TaV2CN2 (Amm2), -1.6% biaxial strain in the (001) plane
functional: r2SCAN
lattice constant a: 2.684 Å
lattice constant b: 8.413 Å
lattice constant c: 4.963 Å
density: 9.566 g/cm³
mean distance to the nearest neighbour: 2.098 Å
shortest distance from Ta to its first shell of neighbours: 2.149 Å

monoclinic zirconium(IV) oxide (P2_1/c)
functional: LDA
calculated band gap: 3.53 eV
experiment: band gap = 5.5 eV

Mg3HgTe4 (R3m)
functional: MACE-MPA-0 (machine-learned potential)
volume: 35.2 Å³ per atom

zinc silicon nitride (ZnSiN2) (R-3m), +3.6% shear strain between [0001] and [11-20]
functional: r2SCAN
calculated band gap: 2.51 eV

Hf2ZrTiO8 (P-4m2), at 3 GPa
functional: PBE
lattice constant a: 3.541 Å
lattice constant c: 10.38 Å
density: 7.960 g/cm³
mean distance to the nearest neighbour: 2.027 Å
shortest distance from Zr to its first shell of neighbours: 2.051 Å
longest distance from Zr to its first shell of neighbours: 2.051 Å

dimagnesium iron hexahydride (Mg2FeH6) (Fm-3m)
functional: GW (G0W0 from PBE)
calculated smallest direct gap: 2.889 eV

MoAsI (R3m), -1% uniaxial strain along [1-100]
functional: PBE+D3(BJ)
density of states within about 0.2 eV of the Fermi level: 0.237 states/eV per atom
mean Fermi velocity: 3.538 10⁵ m/s
energy relative to the unstrained cell: 0.948 meV/atom
uniaxial stress, positive in tension: -1.374 GPa

Zn2SO (Cm), +1.5% shear strain between [001] and [100]
functional: WC
hole mass (harmonic mean over directions): 0.430 m_e

Ga2SiO5 (Pnma), -2% biaxial strain in the (010) plane
functional: MACE-MPA-0 (machine-learned potential)
volume: 11.4 Å³ per atom

CoFe (P21/m)
functional: LDA
density of states within about 0.2 eV of the Fermi level: 1.097 states/eV per atom
mean Fermi velocity: 2.730 10⁵ m/s
spin polarisation near the Fermi level: -58.78 %
largest spin moment on one atom: 2.468 μB
experiment: CoFe (Pm-3m): ordered moment = 2.9 μB (for Fe)

C14 Laves phase TiFe2, -4.5% biaxial strain in the (0001) plane
functional: PBEsol
volume: 11.4 Å³ per atom
experiment: unstrained TiFe2 (P63/mmc): volume = 12.89 Å³/atom (diffraction)

orthorhombic plumbous fluoride
functional: vdW-DF-cx
hole mass (harmonic mean over directions): 1.614 m_e

Ta2TiVC4 (C2/m)
functional: PBEsol
lattice constant a: 10.11 Å
lattice constant b: 3.075 Å
lattice constant c: 5.323 Å
density: 10.37 g/cm³
mean distance to the nearest neighbour: 2.147 Å
β of the conventional cell: 100.1 °

K2PbF4 (I4/mmm)
functional: MACE-MPA-0 (machine-learned potential)
lowest optical phonon at the zone centre (negative if imaginary): -88.48 cm⁻¹

TaMoSe2Te2 (P-6m2)
functional: vdW-DF-cx
density of states within about 0.2 eV of the Fermi level: 0.773 states/eV per atom

YGa2 (P6/mmm), +1.5% uniaxial strain along [0001]
functional: PBEsol
calculated band gap: 0.00 eV
experiment: unstrained YGa2 (C32, P6/mmm): band gap = 0 eV (a metal, no gap)

CoZnTe2 (R3m), +3% uniaxial strain along [1-100], other dimensions held
functional: MACE-MPA-0 (machine-learned potential)
energy relative to the unstrained cell: 5.020 meV/atom
uniaxial stress, positive in tension: 2.022 GPa

MgZnO2 (Pmn21), -1.6% uniaxial strain along [001]
functional: r2SCAN+rVV10
volume: 11.7 Å³ per atom

CoNi2Cu (I-4m2)
functional: PET-OMat-S (machine-learned potential)
formation energy: 0.07 eV per atom

stannous sulfide (SnS), sheet, +0.75% biaxial strain in its plane
functional: PBEsol
remark: doubtful
mean electron effective mass: 0.16 electron masses

wurtzite InN (P63mc)
functional: PBEsol
remark: doubtful
shear modulus (Hill average): 52.36 GPa
Young's modulus (Hill average): 139.1 GPa
elastic constant C11: 211.9 GPa
elastic constant C12: 108.4 GPa
elastic constant C13: 88.49 GPa
elastic constant C33: 221.4 GPa
experiment: C12 = 104 GPa (298 K); InN (P63mc): C11 = 225 GPa (film, grazing-incidence inelastic x-ray scattering), C13 = 108 GPa (film, grazing-incidence inelastic x-ray scattering), C33 = 265 GPa (film, grazing-incidence inelastic x-ray scattering)

VNbCP (R3m)
functional: LDA
formation energy: -0.68 eV per atom

ScH2F (P4/mmm)
functional: PW91
mean electron effective mass: 1.04 electron masses

face-centered cubic metallic silver
functional: RPBE
Poisson's ratio (Hill average): 0.354
longitudinal speed of sound in a polycrystal: 3.304 km/s
transverse speed of sound in a polycrystal: 1.569 km/s
elastic Debye temperature: 198.0 K
experiment: Poisson's ratio = 0.37 (fcc, 298 K), longitudinal speed of sound = 3.63 km/s (ultrasonic), transverse speed of sound = 1.59 km/s (293 K, isotropic solid), Debye temperature = 212 K (fcc, at T near the Debye temperature, x-ray diffraction)